Task: estimate the HSE06+D3 result for GeS2 (Ibam).
Answer: net moment 0.0 μB/atom

Task: estimate the r2SCAN result for Sr3BN3 (P4/mmm).
Answer: shear modulus 21 GPa and Young's modulus 57 GPa

Q: What does vdW-DF3-opt2 give for Ag4Bi3 (Immm)?
A: The density is 10.93 g/cm³, the energy above competing phases is 115 meV/atom and the states at Fermi level is 0.35 per eV per atom.

Task: estimate the r2SCAN+U result for Mn5H2F8 (C2/m).
Answer: bulk modulus 69 GPa

Task: estimate the r2SCAN+U result for the CaNb2O6 (10-11) surface (P-3).
Answer: surface energy 0.8 J/m2

Task: estimate the HSE06 result for GaAl(H2S)BrCl5·H2O (P2_1).
Answer: calculated least direct gap 5.49 eV

Q: What does phonons alone in r2SCAN, at 300 K give for ScMg3B8 (Fmmm)?
A: The mean free path of electrons at 300 K in r2SCAN is 8.4 nm.

Q: What does r2SCAN give for Lu3GeS2 (Immm)?
A: The calculated band gap is 0.0 eV.

Task: estimate the HSE06 result for Sb2Te3 (Pnma).
Answer: calculated band gap 0.8 eV
In experiments on Sb2Te3 (R-3m), the band gap is 0.28 eV.

Task: estimate the r2SCAN+rVV10 result for Li4Pd2GeTe (P-4m2).
Answer: width of the hyperbolic range of photon energy 0.00 eV, chroma C* 5, lightness L* 65, redness a* 2, yellowness b* 4 and least plasma energy over polarisations 3.47 eV

Task: estimate the r2SCAN result for HfTa6O12 (Imm2) (remark: the magnetic order is undecided).
Answer: largest atomic moment 0.08 μB, magnetisation 0.05 T, size of the spin polarisation at Fermi level 7 % and lead of parallel spins over the best other order 1 meV per magnetic atom

Q: What does HSE06 give for Si2O(BO3)2 (Cm)?
A: The calculated least direct gap is 7.65 eV, the density is 1.69 g/cm³ and the energy above competing phases is 18 meV/atom.